DFT results

Formula, Symmetry, Case, Theory, Remark, Result, experiment
AuAgPt2, "P2/m, #10", -, r²SCAN, -, electronic density of states near the Fermi level (within about 0.2 eV) 0.442 states/eV per atom; average vF 6.911 10⁵ m/s, -
SnMnRb2S4, "I-42m, #121", -, r²SCANh, -, calculated band-gap energy 2.98 eV, -
Cd3HgS3Te, Pc, -, HSE, -, calculated band-gap energy 1.51 eV, -
Ce2O2Te, "P-3m1, #164", -, GGA-PBEsol, -, net magnetic moment μ 0.40 Bohr magnetons per atom, -
SnHg2SiP4, "I-4, #82", -, GGA-PBEsol, -, C13 59.89 GPa; C33 101.5 GPa; C44 47.90 GPa; VRH Poisson's ratio 0.294; aggregate compressional wave velocity VP 4.474 km s⁻¹; vt (polycrystal) 2.418 km s⁻¹, -
open-framework Si (Si24), Cmcm, +1% biaxial strain in the (010) plane, DFT-LDA, -, calculated minimum direct energy gap 0.476 eV, "unstrained Si (Cmcm): smallest direct gap 1.51 eV (single crystal, optical absorption)"
ScInO3, Pnma, -, r²SCAN+D3(BJ), -, formation energy per atom -2.77 eV per atom, -
Ni2Nb, "Immm, #71", -, PET-OMat-S (machine-learned potential), -, modulus of rigidity (Hill average) 59.40 GPa; VRH-averaged elastic modulus E 161.1 GPa; VRH Poisson's ratio 0.356; aggregate compressional wave velocity VP 5.480 km s⁻¹; vt (polycrystal) 2.592 km s⁻¹; θD from elastic constants 367.7 K, -
Ca4O3F2, "C2/m, #12", -, PET-OMAD-S (machine-learned potential), -, bulk modulus B0 81 GPa, -
AlGaCu, "I4mm, #107", -, r²SCAN, -, electronic density of states near the Fermi level (within about 0.2 eV) 0.316 states/eV per atom; average vF 12.53 10⁵ m/s; intraband plasma frequency ωp (isotropic average) 10.49 eV; ωp (basal plane) 10.59 eV; c-axis Drude plasma frequency 10.30 eV; mean ρ0 × λ over crystal directions 6.248 10⁻¹⁶ Ω m², -
HgMgLi2F6, "R3, #146", -, M06-2X, -, calculated minimum direct energy gap 8.662 eV, -
Al2ZrSr2BaO9, "P-3m1, #164", +0.5% biaxial strain in the (0001) plane, HSE, -, "electronic density of states near the Fermi level (within about 0.4 eV) 0.455 states/eV per atom; energy difference ΔE with respect to the unstrained lattice 0.637 meV atom⁻¹; average in-plane normal stress (+ tensile, − compressive) 1.538 GPa", -
SnZr3O8, "Immm, #71", -, GGA-PBEsol, -, V/N 12.6 Å3/atom, -
MoCo2Si3, "P-4m2, #115", -, GGA-PBEsol, -, C33 351.6 GPa; C44 99.11 GPa; VRH Poisson's ratio 0.285; aggregate compressional wave velocity VP 7.493 km s⁻¹; vt (polycrystal) 4.111 km s⁻¹; θD from elastic constants 576.6 K, -
Be2Sn2P3As, C2, -2.4% biaxial strain in the (001) plane, DD-r²SCANH, -, calculated band-gap energy 1.40 eV, -
LiTaPtHg, F-43m, -, DFT-LDA, -, V/N 15.3 Å3/atom, -
GeSi7, "Pm, #6", -, r²SCAN, -, V/N 20.4 Å3/atom, -
Sc3LaS4, "Pm-3m, #221", +1.5% biaxial strain in the (001) plane, MACE-MPA-0 (machine-learned potential), -, V/N 20.8 Å3/atom, -
Sn2SSe3, "Pmn2_1, #31", -, GGA-PBEsol, -, calculated band-gap energy 0.53 eV, -
LiSr2Si, "Amm2, #38", -, MACE-MPA-0 (machine-learned potential), doubtful: it relaxed to a cell whose proportions differ from the given one's by over 8%, V/N 31.7 Å3/atom, -
Y2HfN3, P-3m1, -, HSE, without LO-TO splitting, highest-frequency Γ mode without LO–TO splitting 523 1/cm, -
NaCs3S, "Pm-3m, #221", -, SOGGA, doubtful: the gap is so narrow that the bands may be inverted, average electron effective mass 0.27 mₑ, -
TiTa2Mo5, I4/mmm, -, EAM (force field), -, min. optical phonon freq. at Γ (imag. as negative) 93.83 1/cm, -
AlH3, Immm, -, rev-vdW-DF2, -, formation energy per atom -0.03 eV per atom, AlH3 (phase not stated): formation enthalpy -11.4 kJ/mol (average value)
K2MgH4, I4/mmm, -, r²SCAN, without LO-TO splitting, highest-frequency Γ mode without LO–TO splitting 1194 1/cm, -
Sn2LiAgBr6, "R3, #146", -, r²SCAN+D3(BJ)-ATM, -, formation energy per atom -1.07 eV per atom, -
ScAcTeO6, "P312, #149", -2% uniaxial strain along [0001], r²SCAN, -, min. optical phonon freq. at Γ (imag. as negative) 85.19 1/cm, -
Cs2Cd2SSe2, C2/m, on the lattice of Rb2Cd2SSe2, RS-DDH, -, calculated minimum direct energy gap 2.974 eV, -
MgHg3SeTe3, "Pmm2, #25", -, SOGGA, -, formation energy per atom -0.27 eV per atom, -
Rb2TeBr4, "I4/mmm, #139", -, HSE, -, calculated band-gap energy 2.81 eV, -
hexagonal-diamond Ge, "P6_3/mmc, #194", -, HSE, -, calculated band-gap energy 0.32 eV, -
PdLaSi, "P-6m2, #187", -1.2% uniaxial strain along [1-100], r²SCAN-L, -, electronic density of states near the Fermi level (within about 0.2 eV) 0.751 states/eV per atom; average vF 3.755 10⁵ m/s; energy difference ΔE with respect to the unstrained lattice 0.419 meV atom⁻¹; axial stress under uniaxial loading (tensile positive) -1.075 GPa, -